Sr₃Ga (Fm3̄m, no. 225) by DFT-LDA → formation energy -0.03 eV atom⁻¹
Y₃ScO₆ (R3, no. 146) by r²SCAN (remark: doubtful: it includes the strain energy of another functional's geometry) → formation energy -3.87 eV atom⁻¹
Hf2S2SeTe (Pm) by PBE+D3(BJ) → formation energy -1.19 eV atom⁻¹
Pb2ZrSnO6 (P4/mmm) by GGA-PBE → formation energy -1.92 eV atom⁻¹
Ga₄P₂AsSb (P4̄2m, no. 111) by SCAN (remark: doubtful: it includes the strain energy of another functional's geometry) → formation energy -0.31 eV atom⁻¹
CaTiO₃ (calcium titanate) (P4mm, no. 99) by GGA-PBEsol (remark: doubtful: it relaxed to a cell whose proportions differ from the given one's by over 8%) → formation energy -3.18 eV atom⁻¹; vs measured: CaTiO3 (perovskite, Pnma): formation enthalpy = -1660.8 kJ/mol (298 K)
WNbSi2 (Immm) by optB88-vdW (remark: doubtful: it includes the strain energy of another functional's geometry) → formation energy 0.05 eV atom⁻¹
CdZnSe2 (P63mc) by GGA-PBE → formation energy -0.64 eV atom⁻¹
CsCl-type PdIn by r²SCAN → formation energy -0.56 eV atom⁻¹; vs measured: formation enthalpy = -0.6364 eV/atom (powder, 320 K, liquid-tin solution calorimetry)
ZrTi3Si8 (Cm) by GGA-PBE (remark: doubtful: it includes the strain energy of another functional's geometry) → formation energy -0.57 eV atom⁻¹
Cu₃Zn₂Al₅ (Cm, no. 8) by PBEsol+D3(BJ) (remark: doubtful: it includes the strain energy of another functional's geometry) → formation energy -0.05 eV atom⁻¹
W₃MoTe₈ (Pm, no. 6) by PBE+D3(BJ) → formation energy -0.14 eV atom⁻¹
W2Ta2SSe7 (P3m1) by rev-vdW-DF2 → formation energy -0.72 eV atom⁻¹
LiAg₇ (Fm3̄m, no. 225) by DFT-LDA → formation energy -0.08 eV atom⁻¹
TaNiSi2 (Pmn21) by GGA-PBEsol (remark: doubtful: it includes the strain energy of another functional's geometry) → formation energy -0.39 eV atom⁻¹
Ga₂BAs₂Sb (Cm, no. 8) by GGA-PBE → formation energy -0.01 eV atom⁻¹
Li₂FeO₃ (Cmc2₁, no. 36) by DFT-LDA (remark: doubtful: it includes the strain energy of another functional's geometry) → formation energy -1.85 eV atom⁻¹
Zr₄Nb₂C₃N₃ (P3̄m1, no. 164), P3̄m1 ordering, 17% unlike pairs by WC (remark: doubtful: it includes the strain energy of another functional's geometry) → formation energy -1.43 eV atom⁻¹
Fe5Co3Pt2 (P4/mmm) by WC (remark: doubtful: it includes the strain energy of another functional's geometry) → formation energy -0.07 eV atom⁻¹
TaTi₂C₂Si (P6̄m2, no. 187) by r²SCAN → formation energy -0.86 eV atom⁻¹
BaCd₂PAs (P4mm, no. 99) by GGA-PBE → formation energy -0.52 eV atom⁻¹
TiSi₃C₄ (P4̄m2, no. 115) by GGA-PBE (remark: doubtful: it includes the strain energy of another functional's geometry) → formation energy -0.15 eV atom⁻¹
willemite-II Si3N4 (I-43d) by r²SCAN+rVV10 (remark: doubtful: it includes the strain energy of another functional's geometry) → formation energy -1.30 eV atom⁻¹; vs measured: Si3N4 (P63): formation enthalpy = -828 kJ/mol (powder, 298.15 K, fluorine combustion calorimetry)
HfTiCl8 (P2) by r²SCAN (remark: doubtful: it includes the strain energy of another functional's geometry) → formation energy -1.96 eV atom⁻¹